Task: estimate the DFT (PBE) result for AlB2-type vanadium diboride.
Answer: atomic volume 7.9 Å3/atom
In experiments on VB2 (P6/mmm), the volume is 7.82 Å³/atom (diffraction).

Task: estimate the WC result for B4 zinc monoxide.
Answer: atomic volume 11.8 Å3/atom
In the lab, it shows a volume of 11.90 Å³/atom (298 K, diffraction).

Q: What does DFT (PBEsol) give for SrAlGeH [P3m1] (+2% biaxial strain in the (0001) plane)?
A: The atomic volume is 19.2 Å3/atom.

Task: estimate the DFT (PBEsol) result for As$_{2}$BGa [R3m] ((0001)-plane biaxial strain: -2.25%).
Answer: atomic volume 17.4 Å3/atom

Q: What does DFT (PBE) give for TiPtCoAl [P4mm]?
A: The atomic volume is 14.0 Å3/atom.

Task: estimate the revTPSS result for Ga$_{2}$LiRh [Fm$\bar{3}$m].
Answer: atomic volume 13.4 Å3/atom
When it is measured, the volume is 13.55 Å³/atom (diffraction).

Task: estimate the PET-OMAD-S (machine-learned potential) result for ordered PbTe$_{0.25}$Se$_{0.75}$ [Pm$\bar{3}$m].
Answer: atomic volume 29.8 Å3/atom

Task: estimate the LAK result for sphalerite zinc telluride ((001)-plane biaxial strain: -1.2%).
Answer: atomic volume 29.7 Å3/atom
Experiment gives unstrained ZnTe (F-43m) a volume of 28.08 Å³/atom (diffraction).

Task: estimate the DFT (PBEsol) result for ordered Mg$_{0.5}$Zn$_{0.5}$Se [P$\bar{4}$m2].
Answer: atomic volume 24.2 Å3/atom

Task: estimate the DFT (PBEsol) result for ditantalum silicide (Ta$_{2}$Si) [I4/mcm].
Answer: atomic volume 15.8 Å3/atom

Task: estimate the DFT (PBE) result for wurtzite CdSe [P63mc].
Answer: atomic volume 29.6 Å3/atom
In experiments on CdSe (P63mc), the volume is 28.05 Å³/atom (diffraction).

Task: estimate the DFT (PBEsol) result for L12 LuPd$_{3}$.
Answer: atomic volume 16.2 Å3/atom
In the lab, LuPd3 (Pm-3m) shows a volume of 16.43 Å³/atom (diffraction).